hexagonal AlPd2Y (P63/mmc, #194), neutral Al-on-Y antisite, 32-atom supercell
functional: LAK
near-Fermi-level density of states (DOS, window half-width ≈ 0.4 eV): 0.492 states/eV per atom

Ni3In (Pm-3m), Ru substituting for In, 25% Ru
functional: MVS
near-Fermi-level density of states (DOS, window half-width ≈ 0.4 eV): 0.853 states/eV per atom
near-E_F spin polarization: -48.96 %
total spin magnetic moment of the cell: 6.855 μB
highest spin moment of any atom: 1.526 μB

monoclinic RhNb(010) surface (P21/m, #11), d_slab = 13.6 Å
functional: DFT (PBEsol)
calculated E_gap: 0.00 eV
observed: bulk RhNb (phase not stated): band gap 0 eV (a metal, no gap)

cubic NiBa2SbO6 (Fm-3m, #225)
functional: DFT (PBEsol)
near-Fermi-level density of states (DOS, window half-width ≈ 0.4 eV): 0.348 states/eV per atom

rhombohedral CoPtO2 (R-3m, #166), Co-site Ni, substituted fraction x = 1/7
functional: hybrid DFT (HSE06)
substitution energy E_sub: 0.42 eV

triclinic Pd8As2P (P-1, #2), neutral vacant Pd site (11-fold site), 33-atom host supercell, chemical potentials taken from the elemental phases
functional: rev-vdW-DF2
remark: doubtful: it includes the strain energy of another functional's geometry
E_form: 0.41 eV

orthorhombic Mn3B4 (Immm, #71)
functional: HISS
near-Fermi-level density of states (DOS, window half-width ≈ 0.2 eV): 0.178 states/eV per atom
near-E_F spin polarization: -4.63 %
highest spin moment of any atom: 3.437 μB
observed: ordered moment 0.44 μB (powder, for Mn, Mn at 4(g) site, neutron diffraction)

SnGe (P21), (100) surface, 12.6 Å film, hydrogen-capped
functional: r²SCAN+D3(BJ)-ATM
E_surf with the bulk solid and H2 molecules as reference states: 0.546 J/m2

orthorhombic ordered In0.2Ga0.2Al0.6P(100) surface (Imm2, #44), d_slab = 7.8 Å
functional: optB88-vdW
conduction band minimum below the vacuum level: 4.27 eV

Y2Ni2Te (P-6m2), (11-20) surface, 8.0 Å film
functional: HSE03
calculated E_gap: 0.00 eV

CaPtSi (P213), (001) surface, 6.3 Å film
functional: hybrid DFT (HSE06)
calculated E_gap: 0.00 eV

tetragonal RhIrW2(100) surface (I4/mmm, #139), d_slab = 9.7 Å
functional: hybrid DFT (HSE06)
near-Fermi-level density of states (DOS, window half-width ≈ 0.2 eV): 0.557 states/eV per atom

trigonal Pb2Sc6S (P-3m1, #164)
functional: MACE-MPA-0 (machine-learned potential)
atomic volume: 23.0 Å^3/atom

triclinic Ta2CoMnCa4O12 (P-1, #2)
functional: hybrid DFT (HSE06)
highest spin moment of any atom: 2.975 μB

rhombohedral NiCoIn2Sb2(11-20) surface (R3m, #160), d_slab = 8.7 Å
functional: hybrid DFT (HSE06)
near-Fermi-level density of states (DOS, window half-width ≈ 0.2 eV): 0.400 states/eV per atom

orthorhombic Al9NbTi2 (Immm, #71), neutral N interstitial, 36-atom host supercell, chemical potentials taken from the elemental phases
functional: hybrid DFT (HSE06)
remark: doubtful: it includes the strain energy of another functional's geometry
E_form: -0.46 eV

BiLu2O2, (101)-oriented film, roughly 7 angstroms thick, using the ordered phase's crystallographic axes, outermost lutetium atoms replaced by lanthanum
functional: DFT (r2SCAN)
remark: doubtful
WF: 1.79 eV

anticotunnite dimagnesium silicide
functional: PET-OMat-S (machine-learned potential)
atomic volume: 19.8 Å^3/atom
observed: Mg2Si (Fm-3m): volume 21.34 Å³/atom (diffraction)

cubic Pd7Fe (Fm-3m, #225), neutral Fe-on-Pd antisite (next to 12 Pd), 32-atom supercell
functional: hybrid DFT (HSE06)
near-Fermi-level density of states (DOS, window half-width ≈ 0.4 eV): 0.447 states/eV per atom
near-E_F spin polarization: -56.06 %
total spin magnetic moment of the cell: 27.02 μB
highest spin moment of any atom: 3.838 μB

tetragonal TlAuS2(100) surface (P4/mbm, #127), d_slab = 3.7 Å
functional: HISS+SOC
remark: doubtful: it includes the strain energy of another functional's geometry
surface energy per unit area: 0.17 J/m2

rhombohedral Sn2Ru3S2 (R-3m, #166)
functional: optB88-vdW
near-Fermi-level density of states (DOS, window half-width ≈ 0.4 eV): 1.027 states/eV per atom

orthorhombic Ti4GeN2O (Amm2, #38)
functional: HSEsol
calculated E_gap: 0.00 eV

K2Ti2O5 (C2/m), N substituting for O (next to 1 Ti), 1 in 20
functional: DFT (r2SCAN)
cell parameter a: 11.39 Å
unit-cell edge length b: 3.779 Å
c lattice constant: 6.657 Å
d_avg (doped site to nearest atom): 1.820 Å
relative change in mean atomic volume: 0.611 %

tetragonal Pd4RhY5 (P4/mmm, #123)
functional: hybrid DFT (HSE06)
near-Fermi-level density of states (DOS, window half-width ≈ 0.2 eV): 0.475 states/eV per atom